Simulation summary

1. Cu$_{2}$ZnSnSe$_{4}$ (CZTSe) in I$\bar{4}$2m, at 4 GPa: PET-OMat-S (machine-learned potential) cell volume per atom 22.4 Å^3/atom; vs lab value: Cu2ZnSnSe4 (I-42m) at ambient pressure: volume = 22.93 Å³/atom (diffraction)
2. GaAl$_{3}$S$_{4}$ in I$\bar{4}$2m, at 7.5 GPa: DFT-PBEsol cell volume per atom 16.7 Å^3/atom